First-principles data

When unstrained CaS (Fm-3m) is measured, a = 5.695 Å (powder, 298 K). When unstrained CaS (oldhamite, cubic, Fm-3m) is measured, the density is 2.58 g/cm³. Within PBEsol, rock-salt CaS (Fm-3m) (+1.6% biaxial strain in the (111) plane) is found to have a lattice constant a of 5.679 Å, a density of 2.617 g/cm³, a mean distance to the nearest neighbour of 2.840 Å, a shortest distance from Ca to its first shell of neighbours of 2.840 Å, a longest distance from Ca to its first shell of neighbours of 2.840 Å and a strain normal to the (111) plane of -1.192 %.